Computed values

At the DFT-r2SCAN level, SnPbTe₂ in P-3m1 (3/3 SL) shows a volume of 34.2 Å³ per atom. According to DFT-r2SCAN, Hg3ZnSeSTe2 in P3m1 (2 + 2 superlattice) has a volume of 29.9 Å³ per atom. According to DFT-PBEsol, PtSiGe in P4/mmm (2/2 SL) has a volume of 17.0 Å³ per atom. According to DFT (LDA), antifluorite Mg₂C has a volume of 12.8 Å³ per atom. According to MACE-MPA-0 (machine-learned potential), ordered Sn₀.₅Ge₀.₅O₂ in Cmmm has a volume of 11.1 Å³ per atom. At the DFT-PBEsol level, Ti₄Cu₃Ni₃ in Cmme (2/2 SL) shows a volume of 12.9 Å³ per atom. At the DFT-HSE06 level, Cd₂HfAlPd₄ in P4/mmm (1/1 SL) shows a volume of 16.6 Å³ per atom. At the DFT-r2SCAN level, Pt5Pb in Cmmm shows a volume of 16.5 Å³ per atom. At the DFT-PBEsol level, Co₂Al₂Ge in P-3m1 shows a volume of 13.3 Å³ per atom. At the HSE12s level, Pt₂B in P4/mmm shows a volume of 12.7 Å³ per atom. In the lab, VNi2 (Immm) shows a volume of 11.57 Å³/atom (diffraction). At the DFT-PBEsol level, MoPt2-type VNi₂ shows a volume of 11.0 Å³ per atom. In experiments on BP (F-43m), the volume is 11.68 Å³/atom (diffraction). At the DFT (LDA) level, zinc-blende BP in F-43m shows a volume of 11.4 Å³ per atom. According to DFT-PBEsol, MoCr₅Al₂ in P-4m2 has a volume of 12.3 Å³ per atom. At the DFT-PBEsol level, ScRh₂NiC in P4/mmm shows a volume of 12.6 Å³ per atom. At the LAK level, Pt₆AgAu in P4/mmm (1/1 SL) shows a volume of 16.7 Å³ per atom. According to PET-OMat-S (machine-learned potential), Ag₂GeSTe₂ in Cmc2₁ has a volume of 28.7 Å³ per atom.